Simulation summary

Ba2SiS4 (Ama2) was studied in DFT-LDA, where its me* equals 0.92 m_e.
Within HISS, an Ag-for-Pd substitution (Ag_Pd) (site 3 of 4) in Pd₉NiIn₂ intermetallic (P4/mmm, #123) (substituted fraction x = 1/18) (remark: doubtful: the cells may be in different spin or electronic states, so their differences needn't come from the stated change) is found to have a D(E) averaged from about 0.4 eV below to about 0.4 eV above EF of 0.342 states/eV per atom, a degree of spin polarisation around EF of -27.02 % and a total spin magnetic moment of the cell of 4.956 μB.
Within DFT (r2SCAN), Ni₃CuAl₄ intermetallic (Pmmm, #47) is found to have a unit-cell parameter a of 2.888 Å, a b-axis lattice constant of 4.077 Å and a c lattice constant of 8.154 Å.
C substituting for N in Li3N (P6/mmm) (1 in 8) was studied in WC, where its calculated widest gap in the density of states around EF equals 0.500 eV and its calculated occupied-unoccupied gap equals 0.000 eV. When undoped Li3N (hexagonal alpha-Li3N, P6/mmm) is measured, the band gap is 2.18 eV (single crystal, optical measurement).
Within DFT (PBEsol), FeCo3Ge (Cmcm) is found to have a volume per atom of 11 Å^3/atom.
Within DFT (PBEsol), a Se-for-Te substitution (Se_Te) in Ba2 Cu1 O6 Te1 (I4/mmm, #139) (substituted fraction x = 1/4) is found to have an energy of substitution of 2.1 eV.
Within HSE12s, In3Ga3As2Sb4 (C222) is found to have a volume per atom of 24 Å^3/atom.
the aluminum carbide Al₂C (P6₃/mmc, #194) was studied in PET-OMAD-S (machine-learned potential), where its heat of formation equals 0.0 eV per atom.
NbPd₃Au₅ intermetallic (Imm2, #44) was studied in DFT (r2SCAN), where its mean bond length at the Au site for 12-fold coordination equals 2.877 Å.
An Ag-for-Zn substitution (Ag_Zn) in ilmenite-type zinc metasilicate (substituted fraction x = 1/8) was studied in DFT-LDA, where its total spin magnetic moment of the cell equals 0.999 μB and its largest atomic spin magnetic moment equals 0.432 μB.
Within DFT (r2SCAN), the (001) surface plane of lead telluride PbTe₂ (Pa3̄, #205) (slab thickness = 7.6 Å) is found to have a surface energy γ of 0.1 J/m^2.
A sheet of InSbO3 (R-3) (1 layer) was studied in PBEsol+D3, where its me* equals 0.93 m_e.
Within DFT-LDA, a neutral Si-on-Cu antisite (Si_Cu) (6-fold site) in calcium copper silicide CaCu₆Si₂ (P4/mmm, #123) (supercell size: 36 atoms) is found to have a D(E) averaged from about 0.4 eV below to about 0.4 eV above EF of 0.297 states/eV per atom.
Within DFT-LDA, the (001) surface plane of Au₂Cu intermetallic (I4/mmm, #139) (slab thickness = 5.7 Å) (remark: doubtful: it includes the strain energy of another functional's geometry) is found to have a surface energy γ of 1.2 J/m^2.
Within SevenNet-0 (machine-learned potential), the (110) surface of TiVFeCo (F-43m) (4.1 Å film) is found to have a surface energy γ of 1.8 J/m^2.
The (110) surface of Pt5Ni4Cu (P4/mmm) (3.8 Å film) was studied in DFT (PBEsol), where its calculated VBM–CBM gap equals 0.0 eV.
Within EV93, a (010)-oriented Cd2 Cs2 O1 Se2 surface (C2/m, #12) (slab thickness = 8.7 Å) is found to have an ionisation energy of 3.9 eV.
A neutral Zn vacancy in Zn2In3AlO8 (R-3m) (28-atom cell) was studied in HISS, where its calculated widest gap in the density of states around EF equals 2.533 eV, its calculated occupied-unoccupied gap equals 2.533 eV, its total spin magnetic moment of the cell equals 2 μB and its largest atomic spin magnetic moment equals 0.637 μB.
Within HISS+SOC, the (100) surface plane of TaNbSn intermetallic (I4mm, #107) (slab thickness = 7.0 Å) is found to have an electron work function of 3.9 eV.
Within hybrid DFT (HSE06), HfZrIr4 (F-43m) is found to have a highest phonon frequency at q = 0 for the cell used in the calculation of 257.7 cm-1, a VRH Poisson's ratio of 0.280, a vL (polycrystal) of 5.189 km s⁻¹, a shear sound speed (polycrystalline) of 2.867 km s⁻¹ and a θD from the mean sound velocity of 373.4 K.
a (110)-oriented Ba4 O1 P2 surface (Cmce, #64) (slab thickness = 9.7 Å) was studied in DFT (r2SCAN), where its electron affinity χ equals 1.3 eV.
Within MACE-MPA-0 (machine-learned potential), Ti₃V₅Cr₁₆ intermetallic (P4̄3m, #215) is found to have a K0 of 186 GPa.
Within DFT-LDA, a neutral P monovacancy (V_P) (next to 3 Al and 1 Ga) in gallium aluminum phosphide GaAl₇P₈ (P4̄2m, #111) (relative to the pure elements, supercell of 64 atoms) (remark: doubtful: it includes the strain energy of another functional's geometry) is found to have a defect formation enthalpy ΔHf of 4.2 eV.
A neutral Se monovacancy (V_Se) (site 3 of 3) in Cd2 Hg2 Se3 Te1 (P1, #1) (relative to the pure elements, supercell of 32 atoms) was studied in hybrid DFT (HSE06) (remark: doubtful: it includes the strain energy of another functional's geometry), where its defect formation enthalpy ΔHf equals 1.7 eV.